Calculated properties

Crystal	Space group	System	Theory	Cell volume per atom [Å3/atom]	lab value
calcium tin hafnium oxide Ca$_3$SnHf$_2$O$_9$	P4/mmm	P = 1.5 GPa	CHGNet 0.3.0 (machine-learned potential)	13.6	-
TaVCo$_2$ intermetallic	P2$_1$/m	P = 8 GPa	r²SCAN	12.6	-
RuRh$_2$Al$_3$ intermetallic	P$\bar{3}$m1	-	r²SCAN	13.2	-
ZrAl3-type Pd$_3$In	I4/mmm	-1.5% isotropic strain within the (110) plane	PBEsol	15.5	-
lutetium fluoride (LuF$_3$)	Pm$\bar{3}$m	-	WC	19.4	-
TiGaO3	R3c	-	MACE-MPA-0 (machine-learned potential)	10.6	-
K$_3$SF	Pm$\bar{3}$m	-	r²SCAN	25.3	-
lanthanum scandium lutetium oxide La$_2$ScLuO$_6$	Pm	-	PBEsol	16.0	-
LiYbAg2Sb2	P-3m1	+1.5% biaxial strain in the (0001) plane	SevenNet-l3i5 (machine-learned potential)	23.5	-
barium lanthanum nitride BaLaN	P4/nmm	-	MACE-MPA-0 (machine-learned potential)	34.6	-
C4N5S3	P-1	at 1 GPa	r²SCAN+D3(BJ)	12.8	C4N5S3 (P-1) at ambient pressure: volume 14.26 Å³/atom (293 K, diffraction)
tungsten cobalt silicide WCoSi	F$\bar{4}$3m	-	r²SCAN	14.0	-